formula & space group & case & theory & remark & result & measured \\
\hline
Cl$_6$InNa$_2$Sc & R3 & ε = +2.25% along [1-100], all other strain components zero & HSE & - & computed band gap E$_g$ 3.74 eV & - \\
Mg$_2$Sc$_2$Ti & I4/mmm & - & LDA & doubtful: it includes the strain energy of another functional's geometry & enthalpy of formation 0.01 eV atom⁻¹ & - \\
Bi$_2$O$_6$Te & Aea2 & (001)-plane biaxial strain: -1.5% & GGA-PBEsol & - & computed band gap E$_g$ 1.33 eV & - \\
CoRhW$_2$ & P1 & P1 ordered phase, 50% dissimilar pairs & GGA-PBEsol & - & DOS within ~0.4 eV of E$_F$ 0.819 states/eV per atom & - \\
CHf$_6$O$_2$ & P-31m & - & GGA-PBEsol & - & DOS within ~0.2 eV of E$_F$ 0.790 states/eV per atom; isotropic shear modulus μ (Hill approximation) 83.79 GPa; modulus of elasticity (Hill average) 217.9 GPa; elastic stiffness constant C$_{11}$ 302.7 GPa; elastic stiffness constant C$_{12}$ 122.6 GPa; elastic stiffness constant C$_{13}$ 118.1 GPa & - \\
L12 Al$_3$Pu & - & - & r²SCAN & - & average volume per atom 18.9 Å3/atom & - \\
AgF$_6$PtTl & P312 & - & PET-MAD-S 1.6 (machine-learned potential) & - & enthalpy of formation -1.64 eV atom⁻¹ & - \\
Au2AlGaO4 & R-3m & - & PET-OMat-S (machine-learned potential) & - & average volume per atom 12.0 Å3/atom & - \\
ordered AgIn$_{0.5}$Ga$_{0.5}$Te$_2$ & I-42m & - & PET-OMAD-S (machine-learned potential) & - & enthalpy of formation -0.20 eV atom⁻¹ & - \\
Cr$_4$HfSe$_8$ & P-3m1 & - & SevenNet-l3i5 (machine-learned potential) & - & enthalpy of formation -0.70 eV atom⁻¹ & - \\
Fe5Co2Ni & P4/mmm & - & r²SCAN & - & DOS within ~0.4 eV of E$_F$ 0.587 states/eV per atom; spin polarization near E$_F$ -55.84 %; largest on-site spin moment 2.934 μ_B & - \\
Co5Ni3Cu2 & Amm2 & - & EAM (force field) & - & bulk modulus B$_0$ 167 GPa & - \\
W2MoCo2Ni7 & C2/m & -1.5% biaxial strain in the (010) plane & HSE12s & - & DOS within ~0.4 eV of E$_F$ 0.635 states/eV per atom & - \\
HgS$_7$Zn$_6$ & R3m & - & r²SCAN & - & enthalpy of formation -0.85 eV atom⁻¹ & - \\
Bi$_3$GaSnZn & Imm2 & - & HSE & - & average volume per atom 34.0 Å3/atom & - \\
HgNiPt$_4$ & P4/mmm & - & AM05+SOC & - & DOS within ~0.2 eV of E$_F$ 1.090 states/eV per atom; largest on-site spin moment 0.596 μ_B; largest orbital moment magnitude on any atom 0.053 μ_B & - \\
HgNa$_2$S$_2$SnTe$_2$ & Fmm2 & +0.5% [001] uniaxial strain & GGA-PBEsol & - & DOS within ~0.2 eV of E$_F$ 0.096 states/eV per atom; strain energy 0.045 meV atom⁻¹; σ$_{uniaxial}$ (tensile > 0) 0.115 GPa & - \\
B$_4$MgMn$_2$W & Pmmm & - & r²SCAN & - & average volume per atom 9.6 Å3/atom & - \\
Fe$_3$Ge & Pm-3n & - & GGA-PBEsol & - & DOS within ~0.2 eV of E$_F$ 0.723 states/eV per atom; spin polarization near E$_F$ -16.54 %; largest on-site spin moment 2.295 μ_B & Fe3Ge (Pm-3m): ordered moment 2.2 μB (for Fe, magnetization and Mossbauer spectroscopy) \\
BaCuZn$_2$ & R3m & - & MACE-MPA-0 (machine-learned potential) & - & enthalpy of formation -0.17 eV atom⁻¹ & - \\
FeCo6Ga3 & P21/m & -3% uniaxial strain along [100] & GGA-PBEsol & - & longest Ga–neighbour distance in the first coordination sphere 2.883 angstrom; mean ε$_{trans}$ 1.071 % & - \\
AuC$_2$GeMo$_4$ & P-6m2 & - & SevenNet-0 (machine-learned potential) & - & bulk modulus B$_0$ 159 GPa & - \\
AgPd$_2$Sb & P4/mmm & - & PET-OMat-S (machine-learned potential) & doubtful: it relaxed to a cell whose proportions differ from the given one's by over 8% & isotropic shear modulus μ (Hill approximation) 23.39 GPa; modulus of elasticity (Hill average) 65.78 GPa; elastic stiffness constant C$_{11}$ 162.9 GPa; elastic stiffness constant C$_{12}$ 75.36 GPa; elastic stiffness constant C$_{13}$ 110.2 GPa; elastic stiffness constant C$_{33}$ 137.8 GPa & - \\
ordered MgGe$_{0.5}$Si$_{0.5}$O$_3$ & Cc & ε = +2.4% along [001], all other strain components zero & PBE0@PBE & - & computed band gap E$_g$ 5.96 eV & - \\